Calculated properties

Within PET-OMAD-S (machine-learned potential), CGaHfMo (space group P-3m1, No. 164) is found to have a volume per atom of 14.4 Å3/atom.

Within r2SCAN, Al<sub>3</sub>Bi<sub>3</sub>GaP (space group Cm, No. 8) is found to have an average nearest-neighbor distance at the 4-coordinate Bi site of 2.729 Å.

BiPO4 (space group Cmcm) was studied in PBEsol+D3, where its volume per atom equals 13.1 Å3/atom. When BiPO4 (P21/m) is measured, the volume is 13.44 Å³/atom (diffraction).

Within r2SCAN, hexagonal magnesium boron nitride (+3% uniaxial strain parallel to [1-100]) (remark: without LO-TO splitting) is found to have an ω<sub>max</sub>(Γ) of 1842 1/cm.